{"compound": "NaAlTiSe4", "space_group": "I-4, #82", "method": "SevenNet-l3i5+D3(BJ) (machine-learned potential)", "mean atomic volume [Å³/atom]": 27.2}
{"compound": "Ag5PO4F2", "space_group": "Amm2", "system": "+3% uniaxial strain along [100]", "method": "r2SCAN", "mean atomic volume [Å³/atom]": 13.9}
{"compound": "WAu3", "space_group": "Pmmn, #59", "method": "HSE03", "mean atomic volume [Å³/atom]": 16.8}
{"compound": "C8H5ClN4", "space_group": "P-1, #2", "method": "r2SCAN+D3(BJ)", "mean atomic volume [Å³/atom]": 11.0, "experiment": "volume = 11.48 Å³/atom (187 K, diffraction)"}